DFT results

Pb2Au2LiNaTe4 [P2] (-2% strain applied along the [100] axis) was studied in PBEsol, where its calculated Eg equals 0.6 eV.
RhLaC2 [Amm2] was studied in r²SCAN, where its density equals 7.329 g cm⁻³, its average nearest-neighbour interatomic distance equals 1.908 Å and its mean La–neighbor distance (14 nearest neighbors) equals 2.995 Å.
ZrNb4S9Te [P3m1] was studied in HSE06+D3(BJ), where its second-order elastic constant C33 equals 74.48 GPa, its second-order elastic constant C44 equals 27.09 GPa and its Poisson's ratio (Voigt–Reuss–Hill average) equals 0.207.
Within PET-MAD-S 1.6 (machine-learned potential), YSeF [P6_3/mmc] is found to have a formation enthalpy of -3.2 eV atom⁻¹.
rock-salt GaN [Fm-3m] (biaxial ε∥ = +4.5%, (110) plane) was studied in HSE06, where its volume equals 10 Å³ per atom. In the lab, unstrained GaN (P63mc) shows a volume of 11.52 Å³/atom (diffraction).
Within PBEsol+D3(BJ)+U, chalcopyrite CuAlS2 [I-42d] (+2% uniaxial strain along [001]) is found to have a calculated minimum direct energy gap of 2.521 eV. When unstrained CuAlS2 (chalcopyrite, I-42d) is measured, the band gap is 3.49 eV (300 K, direct, electroreflectance).
Within r2SCAN+rVV10, Cd2Zn [Fm-3m] (same cell size and shape as ZnSn2) is found to have a ħω_p (directional average) of 7.997 eV and a direction-averaged ρλ of 9.975 10⁻¹⁶ Ω m².
Within HSE06, Mg2SiTe2Se2 [Fmm2] is found to have a calculated Eg of 2.9 eV.
Li2KAsS4 [I-42m] was studied in LDA, where its volume equals 21 Å³ per atom.
ZnRh2Hf [Fm-3m] was studied in r2SCAN+D3(BJ)+SOC, where its formation enthalpy equals -0.9 eV atom⁻¹.
Within HSE06, Al3B2P3As2 [R3m] (-1.5% biaxial strain in the (0001) plane) is found to have a lowest optical-branch frequency at the BZ center (negative for an imaginary mode) of 67.58 1/cm.
Within vdW-DF-C09, L12 NiPt3 [Pm-3m] (sheared by +6.75% between the [110] and [001] axes) is found to have a total magnetic moment per atom of 0.3 μB per atom.
Within LDA, Ga2InP2Sb [Imm2] is found to have a volume of 24 Å³ per atom.
InZnIrBa [R3m] was studied in BLYP, where its volume equals 28 Å³ per atom.
Within r2SCAN+rVV10, double perovskite TaScBa2O6 [Fm-3m] is found to have a formation enthalpy of -3.6 eV atom⁻¹.
RbCdGaBr6 [P312] was studied in PBEsol, where its calculated Eg equals 2.5 eV.
CdMgSe2 [P-4m2] was studied in PBEsol (remark: without LO-TO splitting), where its highest optical phonon frequency at Γ equals 281 1/cm.
CrB [Cmcm] (+2.25% shear strain between [001] and [010]) was studied in SCAN, where its average DOS within approximately ±0.2 eV of the Fermi level equals 0.595 states/eV per atom, its average electron speed at the Fermi level equals 3.622 10⁵ m/s, its strain energy per atom equals 2.966 meV per atom and its stress in shear equals 5.209 GPa.
Within HSE06, Al5ScN6 [P3m1] is found to have a calculated minimum direct energy gap of 4.237 eV.
FeSc2KO6 [R-3] (same cell size and shape as KLa2FeO6) was studied in HSE06, where its calculated Eg equals 1.7 eV.
alpha-LaS2 [P2_1/c] was studied in r²SCAN, where its S-site bond distance averaged over the first neighbor shell equals 2.853 Å.
Ag2PtNiO4 [P2/m] (+1.5% strain applied along the [010] axis) was studied in HSE06, where its volume equals 13 Å³ per atom.
Within HSE06, RuTi3 [Immm] is found to have a lowest optical-branch frequency at the BZ center (negative for an imaginary mode) of 179.0 1/cm.
Within PBEsol, CuLa2Ca [P4/mmm] is found to have a second-order elastic constant C33 of 37.61 GPa, a second-order elastic constant C44 of 16.37 GPa, a ħω_p (directional average) of 3.158 eV, an ab-plane unscreened plasma frequency of 3.421 eV, a c-axis unscreened plasma energy of 2.553 eV and a direction-averaged ρλ of 17.75 10⁻¹⁶ Ω m².